[DFT-PBEsol] AuAg (P-6m2) (remark: doubtful: it includes the strain energy of another functional's geometry): energy per atom referenced to the CuPt-type structure = 4.02 meV per atom
[TPSS] manganese oxide Mn₅O₈ (C2/m) (remark: doubtful: it includes the strain energy of another functional's geometry): E_f = -1.72 eV per atom
[DFT-PBEsol] wurtzite AlN (P63mc), +0.75% biaxial strain in the (0001) plane: static dielectric constant ε_0 = 8.8 [experiment: unstrained AlN (2H, P63mc): static permittivity = 8.5]
[HSE06@PBE] caesium lead bromide (Amm2): computed minimum direct energy gap = 2.239 eV
[DFT-r2SCAN] calcium bismuth tantalum oxide Ca₂BiTaO₆ (P4/mmm) (remark: doubtful): electronic density of states near the Fermi level (within about 0.2 eV) = 0.099 states/eV per atom
[DFT-PBEsol] strontium lead zirconium oxide SrPbZr₂O₆ (Pmm2), +1.5% uniaxial strain along [010], other dimensions held: mean nearest-neighbour distance = 2.154 angstrom, shortest O–X distance (X in the first shell) = 1.995 angstrom, longest O bond length in the first coordination shell = 2.230 angstrom
[DFT-PBE] intermetallic PtAu (R3̄m): cell volume per atom = 16.8 Å^3/atom
[PET-OMAD-S (machine-learned potential)] yttrium scandium nitride YSc₄N₅ (R3̄m), -1.5% biaxial strain in the (0001) plane: cell volume per atom = 11.5 Å^3/atom
[PBE+D3(BJ)] tin cadmium oxide SnCdO₂ (Cm): ⟨d_NN⟩ (Cd site, 4-fold coordination) = 2.313 angstrom
[DFT-r2SCAN] ordered AgTa₀.₅Nb₀.₅O₃ (R3), +0.8% biaxial strain in the (11-20) plane: average electron effective mass = 0.72 m₀
[DFT-PBEsol] copper indium aluminum oxide Cu₂InAlO₅ (P6₃/mmc): net spin moment = 0.21 Bohr magnetons per atom
[PBE+D3(BJ)] TaPtSe4 (C2/c): electronic density of states near the Fermi level (within about 0.4 eV) = 0.502 states/eV per atom
[BLYP] hafnium(III) nitride (Fm3̄m), on the lattice of TiN: electronic density of states near the Fermi level (within about 0.2 eV) = 0.258 states/eV per atom, mean magnitude of the group velocity on the Fermi surface = 12.30 10⁵ m/s
[MACE-MPA-0 (machine-learned potential)] alpha-Rh₂As: polycrystalline longitudinal sound velocity = 5.605 km/s, speed of sound (shear waves, polycrystal) = 2.858 km/s, Debye temperature from elastic wave velocities = 382.1 K
[SevenNet-l3i5 (machine-learned potential)] niobium aluminum carbide Nb₂Al₃C₄ (P6₃/mmc): cell volume per atom = 11.4 Å^3/atom
[rigid-ion Morse (force field)] alpha-quartz SiO2 (P3221), +3% uniaxial strain along [1-100]: lowest zone-center optical phonon frequency (negative if imaginary) = 147.3 1/cm
[MACE-MPA-0 (machine-learned potential)] Hf2TiNb2N5 (Immm): E_f = -1.48 eV per atom
[DFT-PBEsol] TiSiC₂ (P3m1), on the lattice of HfSiC2: static dielectric constant ε_0 = 20.9
[LDA+U] cuprite red copper oxide, at 9 GPa: computed minimum direct energy gap = 0.954 eV [experiment: Cu2O (Pn-3m) at ambient pressure: band gap = 2.17 eV (0 K, direct)]
[DFT-PBEsol] Ti₃Nb₂C₂N₃ (Imm2), -2.25% biaxial strain in the (001) plane: electronic density of states near the Fermi level (within about 0.2 eV) = 0.382 states/eV per atom, E_strain = 19.98 meV per atom, ⟨σ_∥⟩ (tension positive) = -14.42 GPa
[HSE03] ordered GaP₀.₂As₀.₈ (R3m): computed minimum direct energy gap = 1.393 eV [experiment: GaP0.2As0.8 (alloy, F-43m): band gap = 1.62 eV (300 K)]
[DFT-PBE] LaCu2InO4 (C2/m), -1% biaxial strain in the (001) plane: longest In bond length in the first coordination shell = 2.273 angstrom, strain along the (001) plane normal = 1.206 %
[DFT-PBE] B2 RuGa: electronic density of states near the Fermi level (within about 0.2 eV) = 0.938 states/eV per atom, mean magnitude of the group velocity on the Fermi surface = 4.625 10⁵ m/s, unscreened plasma energy averaged over polarisation directions = 7.308 eV, orientation-averaged ρλ product = 5.822 10⁻¹⁶ Ω m²
[rev-vdW-DF2] Si5CGe4 (R3m), +2% uniaxial strain along [1-100]: electronic density of states near the Fermi level (within about 0.2 eV) = 0.049 states/eV per atom